First-principles data

When rhombohedral HfZr₂Ta₂N₅ [R3̄m, #166] is calculated with GGA-PBEsol, the density of states within about 0.2 eV of the Fermi level is 0.343 states/eV per atom.
We ran HSE06 hybrid DFT on orthorhombic Pb₂SnTiO₆ [Pmm2, #25] (+6.75% shear strain between [100] and [001]) and found that its calculated smallest direct gap is 3.107 eV.
We ran GGA-PBEsol on hexagonal MgIr₆Ga₆ [P6/mmm, #191] (at 16 GPa) and found that its volume is 14.6 Å³ per atom.
When gallium monophosphide is calculated with GGA-PBE, the shear modulus (Hill average) is 49.08 GPa, the Young's modulus (Hill average) is 122.0 GPa, the elastic constant C11 is 125.2 GPa, the elastic constant C12 is 55.88 GPa, the elastic constant C44 is 62.00 GPa and the Poisson's ratio (Hill average) is 0.243. Experimentally, it has a shear modulus of 56.5 GPa, a Young's modulus of 140 GPa, a C11 of 140.5 GPa (quoted from Yogurtcu et al. 1981), a C12 of 62.53 GPa (zincblende, single crystal, 300 K, n-type, 1-8e16 cm-3), a C44 of 70 GPa and a Poisson's ratio of 0.31 (single crystal).
When tetragonal BaCa₃Al₂Nb₂O₁₂ [I4mm, #107] (on the lattice of BaSr3Al2Nb2O12) is calculated with HSE06@PBE, the calculated band gap is 3.03 eV.
When tetragonal KLaSn₂O₆ [P4/mmm, #123] (+2% uniaxial strain along [001]) is calculated with CHGNet 0.3.0+D3(BJ) (machine-learned potential), the volume is 13.8 Å³ per atom.
When L12 Fe₃Ga [Pm3̄m, #221] (+3% uniaxial strain along [001]) is calculated with GGA-PBEsol, the volume is 11.8 Å³ per atom. As measured, unstrained Fe3Ga (Pm-3m) has a volume of 12.45 Å³/atom (diffraction).
When MoTiN [Pmn21] is calculated with PET-OMAD-S (machine-learned potential) (remark: without LO-TO splitting), the top optical phonon is 600 cm⁻¹.
We ran GGA-PBEsol on monoclinic SnSi₇C₈ [Pm, #6] and found that its calculated smallest direct gap is 1.474 eV.
We ran r2SCAN+D3(BJ) on monoclinic HfZrTi₂S₈ [P2/m, #10] and found that its volume is 20.8 Å³ per atom.
When rhombohedral Ga₅PAs₄ [R3m, #160] (+1.5% biaxial strain in the (0001) plane, other dimensions held) is calculated with TPSS, the hole mass (harmonic mean over directions) is 0.114 m_e.
When orthorhombic Nb₂AsP [Imm2, #44] (+2% biaxial strain in the (100) plane, other dimensions held) is calculated with MACE-MPA-0 (machine-learned potential), the energy relative to the unstrained cell is 16.16 meV/atom and the mean in-plane stress, positive in tension is 7.250 GPa.
We ran MACE-MPA-0 (machine-learned potential) on rhombohedral CaPbSe₂ [R3̄m, #166] and found that its energy of formation is -1.28 eV per atom.
We ran MACE-MPA-0 (machine-learned potential) on monoclinic Hf₂TaNiSi₄ [Pm, #6] and found that its shear modulus (Hill average) is 60.20 GPa, its Young's modulus (Hill average) is 160.9 GPa, its Poisson's ratio (Hill average) is 0.336, its longitudinal speed of sound in a polycrystal is 5.052 km/s, its transverse speed of sound in a polycrystal is 2.508 km/s and its elastic Debye temperature is 337.0 K.
We ran vdW-DF2 on PtCu3 [Pm-3m] and found that its volume is 14.3 Å³ per atom.
We ran DFT-LDA on GeSi11 [P3m1] and found that its hole mass (harmonic mean over directions) is 0.239 m_e.
When monoclinic MgZnS₂ [Cm, #8] (+2.4% biaxial strain in the (001) plane, other dimensions held) is calculated with MS2, the calculated band gap is 3.03 eV.
We ran GGA-PBE on orthorhombic Ta₂Ag [Cmmm, #65] and found that its density of states within about 0.2 eV of the Fermi level is 0.925 states/eV per atom.
When cubic Ga₄AsP₃ [P4̄3m, #215] is calculated with PBE+D3(BJ), the energy of formation is -0.41 eV per atom.
We ran PBE+U on hexagonal MgZnO₂ [P6̄m2, #187] (-0.75% biaxial strain in the (10-10) plane) and found that its mean electron mass is 0.26 electron masses.
We ran GGA-PBE on ZrNbC2 [R-3m] (+1.5% uniaxial strain along [0001]) and found that its mean transverse strain is -0.345 %.
When trigonal SnSiGe₂ [P3m1, #156] (P3m1 order with 33% unlike pairs) is calculated with LAK (remark: doubtful: it includes the strain energy of another functional's geometry), the energy of formation is 0.14 eV per atom.
We ran PET-MAD-S 1.6 (machine-learned potential) on hexagonal Ti₃Bi [P6₃/mmc, #194] and found that its volume is 18.7 Å³ per atom.
When rhombohedral tetratin triphosphide [R3̄m, #166] (+0.75% uniaxial strain along [11-20]) is calculated with MACE-MPA-0 (machine-learned potential), the volume is 23.7 Å³ per atom.
When rhombohedral diantimony tritelluride [R3̄m, #166] is calculated with PET-OMAD-S+D3(BJ) (machine-learned potential), the volume is 29.6 Å³ per atom. As measured, it has a volume of 31.97 Å³/atom (302 K, diffraction).
When HfPtS2Se2 [Imm2] is calculated with GGA-PBEsol (remark: doubtful: the gap is so narrow that the bands may be inverted), the mean electron mass is 0.38 electron masses.
We ran CHGNet 0.3.0 (machine-learned potential) on tetragonal PtMnO₂ [P4/mmm, #123] (remark: doubtful: it relaxed to a cell whose proportions differ from the given one's by over 8%) and found that its volume is 12.1 Å³ per atom.
We ran GGA-PBEsol on tetragonal ZrTiN₂ [P4/mmm, #123] (+0.5% biaxial strain in the (110) plane) and found that its strain normal to the (110) plane is -0.183 %.
We ran RPBE on cubic cobalt metal [Fm3̄m, #225] and found that its density of states within about 0.2 eV of the Fermi level is 1.209 states/eV per atom, its mean Fermi velocity is 3.664 10⁵ m/s, its spin polarisation near the Fermi level is -74.72 %, its shear modulus (Hill average) is 94.10 GPa, its Young's modulus (Hill average) is 242.9 GPa and its elastic constant C11 is 267.6 GPa. Experimentally, it has a Young's modulus of 199.7 GPa (β (fcc), 298 K) and a C11 of 225 GPa (298 K). Experimentally, Co (ε, hexagonal, P63/mmc) has a shear modulus of 76 GPa.
When orthorhombic ditantalum pentoxide [Cmmm, #65] (-0.8% uniaxial strain along [001]) is calculated with PET-OMat-S+D3(BJ) (machine-learned potential), the energy relative to the unstrained cell is 2.003 meV/atom and the uniaxial stress, positive in tension is -5.764 GPa.
When C16 Zr₂Fe is calculated with r2SCAN meta-GGA, the lattice constant a is 6.226 Å, the lattice constant c is 5.748 Å, the density is 7.104 g/cm³, the mean distance to the nearest neighbour is 2.698 Å, the shortest distance from Zr to its first shell of neighbours is 2.698 Å and the longest distance from Zr to its first shell of neighbours is 2.698 Å. Experimentally, it has a = 6.369, c = 5.591 Å (powder X-ray diffraction).
When hcp metallic silver is calculated with SCAN, the density of states within about 0.2 eV of the Fermi level is 0.282 states/eV per atom.